Simulation summary

SevenNet-l3i5 (machine-learned potential) gives In3GaP2Sb2 (space group Fmm2, orthorhombic) a bulk modulus of 47 GPa.

As measured, WMoS2Se2 (alloy, P63/mmc) has an optical gap of 1.74 eV (nanostructure, UV-Vis absorbance). HSE06@PBE predicts that a free-standing 2D crystal of WMoS2Se2 (space group Cm, monoclinic) (1 layer) has a calculated smallest direct gap of 2.072 eV.

GGA-PBE predicts that TaTi3Si4 (space group Pmmm, orthorhombic) has a lattice constant a of 3.599 Å, a lattice constant b of 4.408 Å and a lattice constant c of 7.572 Å.

As measured, bulk ZnSe (wurtzite, P63mc) has a band gap of 2.8 eV (300 K, direct). GLLB-SC gives the (10-10) surface of wurtzite ZnSe (14.0 Å film) a calculated smallest direct gap of 2.704 eV.

LDA gives the (10-11) surface of PtCu4 (space group R-3m, rhombohedral) (9.0 Å film) a work function of 5.15 eV.

RPBE predicts that the (10-10) surface of ReRu (space group R-3m, rhombohedral) (6.3 Å film) (remark: doubtful: it includes the strain energy of another functional's geometry) has a surface energy of 2.73 J/m².

GGA-PBE predicts that the (11-20) surface of LuF3 (space group P-3m1, trigonal) (5.8 Å film) has a surface energy of 0.45 J/m².

PBE+D3(BJ) gives a free-standing 2D crystal of WS2 (space group P63/mmc, hexagonal) (1 layer) an energy of formation of -0.85 eV per atom.

GGA-PBEsol predicts that Ba5Ta2Nb2O15 (space group P-3m1, trigonal) has a volume of 14.1 Å³ per atom.

HSE06@PBE predicts that the (101) surface of Bi2O2Se (space group I4/mmm) (3.7 Å film) has a calculated band gap of 2.42 eV.

As measured, bulk CdO (Fm-3m) has an optical gap of 2.3 eV (direct). r²SCAN+rVV10 gives the (11-20) surface of wurtzite CdO (3.6 Å film) a calculated band gap of 1.49 eV.

GGA-PBEsol gives the (010) surface of Ti3CN2 (space group C2/c) (4.5 Å film) a density of states within about 0.2 eV of the Fermi level of 0.424 states/eV per atom.

HSE06 predicts that MgCd2O3 (space group P3m1, trigonal) has a calculated smallest direct gap of 1.607 eV.

GGA-PBEsol gives the (11-20) surface of α-NiS (space group P63/mmc, hexagonal) (5.1 Å film) a work function of 5.19 eV.

GGA-PBEsol predicts that the (100) surface of IrPtSi2 (space group Pmn21, orthorhombic) (3.5 Å film) has a density of states within about 0.4 eV of the Fermi level of 0.605 states/eV per atom.

optB88-vdW predicts that ZrPtSe3Te (space group P3m1, trigonal) has a density of states within about 0.4 eV of the Fermi level of 0.230 states/eV per atom.

GGA-PBE gives MnFe2Co4Ni5 (space group Pmmm, orthorhombic) a density of states within about 0.4 eV of the Fermi level of 1.004 states/eV per atom, a spin polarisation near the Fermi level of -17.27 % and a largest spin moment on one atom of 2.722 μB.

HSE06@PBE gives a free-standing 2D crystal of BiSbTe3 (space group R3m, rhombohedral) (1 layer) (remark: doubtful) an ionization potential of 5.29 eV.

PBE+D3 gives a thin film exposing the (110) face of InP (about 8 Å thick, with As for the outermost P) an ionization potential of 4.91 eV.

GGA-PBE predicts that niobium replacing titanium (Nb_Ti) (6-fold site) in Ti3C2Ge (space group P63/mmc, hexagonal) (1 in 24) (remark: doubtful: it includes the strain energy of another functional's geometry) has a substitution energy of 0.39 eV.

GGA-PBE gives the neutral cobalt vacancy (V_Co) in Fe7Co (space group Im-3m, cubic) (32-atom cell) a density of states within about 0.4 eV of the Fermi level of 0.912 states/eV per atom, a spin polarisation near the Fermi level of 13.26 %, a net spin moment of the cell of 67.21 μB and a largest spin moment on one atom of 2.333 μB.

PET-OMat-S (machine-learned potential) gives AlInGa4P3As3 (space group P1) a longitudinal speed of sound in a polycrystal of 5.123 km/s, a transverse speed of sound in a polycrystal of 2.955 km/s and an elastic Debye temperature of 342.8 K.

In experiments on Ag (Fm-3m), the mean surface energy is 1.12 J/m² (at the melting point). GGA-PBEsol gives the (111) surface of Ag (space group Fm-3m, cubic) (12.0 Å film) (remark: doubtful: it includes the strain energy of another functional's geometry) a surface energy of 0.99 J/m².

GGA-PBE predicts that a free-standing 2D crystal of skippenite (Bi2Se2Te) (1 layer) has an electron affinity of 4.72 eV.

In the lab, undoped WO3 (P21/c) shows a band gap of 2.7 eV (indirect). LDA predicts that fluorine replacing oxygen (F_O) (next to 1 W) in WO3 (space group P-421m, tetragonal) (8.33% F) has a calculated widest gap near the Fermi level of 0.655 eV and a calculated gap between filled and empty levels of 0.000 eV.

PBE+D3(BJ) gives the (11-20) surface of MgCdSTe (space group P3m1, trigonal) (8.6 Å film) an electron affinity of 3.88 eV.

r²SCAN+SOC predicts that the (110) surface of VTaC2 (space group P4/mmm, tetragonal) (4.3 Å film) has a work function of 3.51 eV.

optB86b-vdW gives a free-standing 2D crystal of InGa2Al3Te6 (remark: doubtful) an electron affinity of 3.53 eV.

As measured, GaP (F-43m) has a volume of 20.24 Å³/atom (diffraction). GGA-PBE predicts that zinc-blende GaP (space group F-43m) has a volume of 21.3 Å³ per atom.

GGA-PBE gives LuAlGa2O6 (space group Cm, monoclinic) a mean electron mass of 0.32 electron masses.

HSE06 predicts that NaLiGa2Te4 (space group I-4) (remark: doubtful: it includes the strain energy of another functional's geometry) has an energy of mixing from LiGaTe2 and NaGaTe2 in the I-42d structure of 15.82 meV/atom.

GGA-PBE gives the (100) surface of Ga2S2Se (space group Imm2, orthorhombic) (5.6 Å film) a mean distance to the nearest neighbour of 2.268 Å, a distance between the film's outermost nuclei of 6.313 Å and a shortest distance between two atoms of 2.217 Å.